Simulation summary

When HfWS2Te2 in P3m1 is calculated with r²SCAN+rVV10, the average volume per atom is 24.1 Å³/atom.
When HfBaSe₃ in #167 is calculated with SCAN+rVV10, the average volume per atom is 27.6 Å³/atom.
When Hg₅CdTe₆ in #156 is calculated with Stillinger-Weber (force field), the average volume per atom is 33.7 Å³/atom.
When Y2Ni2CSi2 in C2/m (at 1.5 GPa) is calculated with PET-OMat-S (machine-learned potential), the average volume per atom is 15.3 Å³/atom.
We ran rVV10 on BiAlO3 in R-3 and found that its average volume per atom is 14.3 Å³/atom.
When CuNa₂RbO₂ in #139 is calculated with SevenNet-l3i5 (machine-learned potential), the average volume per atom is 17.9 Å³/atom.
We ran vdW-DF-cx on InHfSc₂C in #123 (+1.5% uniaxial strain along [110]) and found that its average volume per atom is 18.4 Å³/atom.
We ran SevenNet-0 (machine-learned potential) on GaNb₂ in #139 and found that its average volume per atom is 17.5 Å³/atom.
When Cu₂LiKBr₄ in #23 (-1% uniaxial strain along [010]) is calculated with HSE06 hybrid DFT, the average volume per atom is 29.3 Å³/atom.
We ran DFT-LDA on molybdenum diphosphide in #36 (-2% biaxial strain in the (100) plane) and found that its average volume per atom is 13.9 Å³/atom.
When A15 AlMo₃ in #223 is calculated with TM, the average volume per atom is 15.1 Å³/atom.
We ran r²SCAN+D3(BJ)-ATM on CaRbAt₃ in #194 and found that its average volume per atom is 48.3 Å³/atom.
We ran r2SCAN meta-GGA on Al₃GaB₂Sb₆ in #156 and found that its average volume per atom is 25.5 Å³/atom.
When Cu₃Ir in #187 is calculated with MACE-MPA-0 (machine-learned potential), the average volume per atom is 12.8 Å³/atom.
When In₂MgBa in #225 is calculated with DFT (PBEsol), the average volume per atom is 28.7 Å³/atom.
When unstrained ZnGeP2 (I-42d) is measured, the volume is 20.05 Å³/atom (diffraction). We ran DFT (PBEsol) on zinc germanium phosphide in #115 (+2% biaxial strain in the (001) plane) and found that its average volume per atom is 20.0 Å³/atom.